Compound  Symmetry  Case  measured  Theory  Remark  Electron affinity χ [eV]
ScSeCl  -  neutral Sc vacancy in a sheet, 36-atom cell  -  LDA  doubtful  6.70
(010)-oriented GeSe surface  Imm2  15.8 Å film  GeSe (Pnma): electron affinity 4.27 eV (ionisation energy less the band gap)  HSE06  -  4.24